Task: estimate the HSE result for the (1 0 0) surface plane of AlNi4Fe [C2/m, monoclinic] (7.6 Å film) (remark: doubtful: it includes the strain energy of another functional's geometry).
Answer: surface energy 1.9 J/m^2

Task: estimate the r²SCAN result for the (1 0 0) surface plane of NiPd2VGe2 [P2_1/m, monoclinic] (18.6 Å film).
Answer: surface energy 1.0 J/m^2

Q: What does HSE give for an Ag_Mn center (site 1 of 2) in TaFeMn2O6 [R3, rhombohedral] (1 in 8)?
A: The calculated largest gap near E_F is 1.328 eV, the calculated energy separation between the highest filled and lowest empty states is 0.000 eV, the total magnetization of the cell is 16 Bohr magnetons and the highest spin moment of any atom is 4.549 Bohr magnetons.

Task: estimate the r²SCAN result for an Au_Pt center in PtCs3H5 [P4/mbm, tetragonal] (1 in 4).
Answer: calculated largest gap near E_F 1.906 eV and calculated energy separation between the highest filled and lowest empty states 0.163 eV

Task: estimate the GGA-PBEsol result for the (10-10) surface of Sc3CoIn [P63/mmc] (11.8 Å film).
Answer: N(E) within ~0.2 eV of E_F 0.932 states/eV per atom

Q: What does optB88-vdW give for a Ca_Sc center in CrScS3 [R-3, rhombohedral] (1 in 6)?
A: The total magnetization of the cell is 17 Bohr magnetons and the highest spin moment of any atom is 2.950 Bohr magnetons.

Q: What does DFT-LDA give for the (010) surface of Ge5Si [P21/m] (8.0 Å film, hydrogen-capped) (remark: doubtful: it includes the strain energy of another functional's geometry)?
A: The surface energy γ relative to the bulk crystal and gas-phase H2 is 0.265 J/m^2.

Q: What does EAM (force field) give for Au18Pt2Pd13 [C2, monoclinic] (far pair)?
A: The defect pairing energy (negative when pairing is favourable) is 0.015 eV.

Q: What does r²SCAN give for the (11-20) surface of ScZr2Rh4Zn [R-3m] (9.0 Å film)?
A: The average nearest-neighbour interatomic distance is 2.659 Å, the z_max − z_min of the slab's atomic positions is 7.138 Å and the shortest interatomic distance is 2.576 Å.

Task: estimate the vdW-DF2 result for the (0 1 0) surface plane of Ir2S3 [Pbcn, orthorhombic] (6.0 Å film) (remark: doubtful: it includes the strain energy of another functional's geometry).
Answer: surface energy 1.1 J/m^2

Task: estimate the HSE result for orthorhombic AlYO3.
Answer: calculated band gap 7.4 eV

Task: estimate the GGA-PBEsol result for the (1 0 0) surface plane of Mg2BaO3 [Immm, orthorhombic] (8.9 Å film).
Answer: surface energy 1.3 J/m^2

Q: What does WC give for a freestanding sheet of Ga2TeS (remark: doubtful)?
A: The ionisation energy is 4.8 eV.

Q: What does r²SCAN give for a V_Au^0 center (next to 1 Au, 4 Ca, 3 In and 3 Pd) in In2Au3PdCa2 [P3m1, trigonal] (32-atom cell, from the pure elements)?
A: The formation energy E_f is 1.2 eV.

Q: What does PBEsol+U give for ZnMoO4 [P21/c]?
A: The calculated largest gap near E_F is 4.606 eV and the calculated energy separation between the highest filled and lowest empty states is 4.606 eV.
In experiments on ZnMoO4 (P2/c), the optical gap is 3.17 eV (at an unstated temperature, by optical absorption, on a powder of microcrystals).

Q: What does r²SCAN+SOC give for the (1 0 0) surface plane of RuThSi3 [I4mm, tetragonal] (4.2 Å film)?
A: The WF is 4.2 eV.